| Formula | Space group | Case | expt. | Method | Result |
|---|---|---|---|---|---|
| TaNO | C2/m | - | a = 12.931, b = 3.874, c = 6.698 Å (powder X-ray diffraction, on the paper's own axes) | PBEsol | lattice parameter a 13.06 Å; b lattice parameter 3.866 Å; c lattice constant 6.698 Å; density 8.697 g/cm³; average distance from each atom to its closest neighbor 1.947 Å; angle between the a and c axes of the conventional cell 107.6 degrees |
| orthorhombic Zr2TiSnN4Cl4 | Fmm2 | atomically thin sheet, 1-layer-thick film | - | PBE+D3(BJ) | cleavage energy 0.24 J m⁻² |
| rhombohedral GaP (gallium(III) phosphide) | R-3m | - | GaP (phase not stated): band gap = 2.25 eV (300 K, thermal band gap) | HSE06@PBE | computed electronic band gap 1.47 eV |
| Ta3B4 | Immm | (010) surface, 4.9 Å film | - | PBEsol | computed electronic band gap 0.00 eV |
| orthorhombic CsBaI3 | Pnma | (010) surface plane, slab thickness = 7.9 Å | - | r²SCAN | E_vac − E_CBM 1.73 eV |
| monoclinic TiS3 (titanium trisulfide) | P2_1/m | atomically thin sheet, number of layers: 2 | - | PBE+D3(BJ) | cleavage energy 0.47 J m⁻² |
| orthorhombic ZrTiO4 (zirconium titanate) | Pmma | (100) surface plane, slab thickness = 9.7 Å | - | LDA+U | VBM depth below vacuum 6.58 eV |
| monoclinic Ta3Nb5N8 | Pm | neutral point defect Va_N (site 3 of 4), periodic cell with 32 atoms | - | PBEsol | electronic density of states near the Fermi level (within about 0.4 eV) 0.277 states/eV per atom |
| Fe3PtNi2 | C2/m | - | - | PBEsol | net spin moment 1.59 μB/atom |
| orthorhombic ZrTiN2 | Pmmn | (010) surface plane, slab thickness = 4.4 Å | - | PBEsol | surface energy γ 1.54 J m⁻² |
| monoclinic VWSi4 | C2/m | (110) surface plane, slab thickness = 5.9 Å | - | r²SCAN | electronic density of states near the Fermi level (within about 0.2 eV) 0.603 states/eV per atom |
| AlRu | - | (110) film, about 8 Å thick, with Ti for the outermost Al | - | PBEsol | workfunction 4.87 eV |